Calculations on AlCaGaNi$_2$ [I-4m2] with r2SCAN yield a volume of 16.4 Å³ per atom.
Calculations on Ni4CuSn [C2/m] with SevenNet-0 (machine-learned potential) yield a volume of 12.4 Å³ per atom.
With PET-OMAD-S (machine-learned potential), we obtain for delta-tungsten mononitride (+1.5% uniaxial strain along [0001]) a volume of 10.2 Å³ per atom. In experiments on unstrained WN (P-6m2), the volume is 10.23 Å³/atom (diffraction).
With PBEsol, we obtain for PS$_2$Y$_3$ [C2/c] a volume of 20.9 Å³ per atom.
Calculations on AuFeSb$_4$ [P2/m] (+3% biaxial strain in the (001) plane) with r2SCAN yield a volume of 24.0 Å³ per atom.
Calculations on AgC$_2$Na [P4$_2$/mmc] with PBEsol yield a volume of 21.2 Å³ per atom.
Calculations on AgCoSn$_6$ [R-3] with r2SCAN yield a volume of 24.3 Å³ per atom.
With r2SCAN+D3(BJ), we obtain for 1T-tantalum ditelluride [P-3m1] a volume of 27.2 Å³ per atom. Experiment gives TaTe2 (C2/m) a volume of 26.32 Å³/atom (diffraction).
With vdW-DF, we obtain for Pd3Bi2Se2 [C2/m] (+0.75% uniaxial strain along [001]) a volume of 24.2 Å³ per atom.
With PET-OMat-S+D3(BJ) (machine-learned potential), we obtain for CuAgSbO3 [Pc] (at 5 GPa) a volume of 12.5 Å³ per atom.
With PBEsol, we obtain for N$_4$Sc$_3$Ti [P2/c] a volume of 10.6 Å³ per atom.
With LDA, we obtain for Be$_2$CuGaTe$_4$ [I-42m] a volume of 23.6 Å³ per atom.